DFT results

orthorhombic NbVO4 [Cmcm] by GGA-PBEsol => average volume per atom 12.6 Å^3/atom
orthorhombic Cu3Au5In [Imm2] by GGA-PBEsol => average volume per atom 15.7 Å^3/atom
PbS [P63/mmc] by MACE-MPA-0 (machine-learned potential) => average volume per atom 27.6 Å^3/atom [measured: PbS (Fm-3m): volume = 25.98 Å³/atom (200 K, diffraction)]
Hf2NiCu3Al2 [P3m1] by r²SCAN => average volume per atom 14.8 Å^3/atom
rhombohedral InAl3As2Sb2 [R3m] by GGA-PBEsol => average volume per atom 27.3 Å^3/atom
In4AlP2As3 [Cm] by r²SCAN => average volume per atom 26.1 Å^3/atom
FeB-type HfSi [Pnma] by r²SCAN => average volume per atom 16.9 Å^3/atom [measured: volume = 16.97 Å³/atom (diffraction)]
orthorhombic CaMgGe [Pnma] by PET-OMat-S+D3(BJ) (machine-learned potential) => average volume per atom 22.4 Å^3/atom
monoclinic Ga2AlB2P5 [Cm] by r²SCAN => average volume per atom 16.5 Å^3/atom
monoclinic NbV2Mo3Si2 [C2] by HSE => average volume per atom 14.1 Å^3/atom
MnRh5In4 [P4/mmm] by PET-OMat-S (machine-learned potential) => average volume per atom 16.4 Å^3/atom
monoclinic TiGeTe6 [C2/m] by PET-OMat-S+D3(BJ) (machine-learned potential) => average volume per atom 28.2 Å^3/atom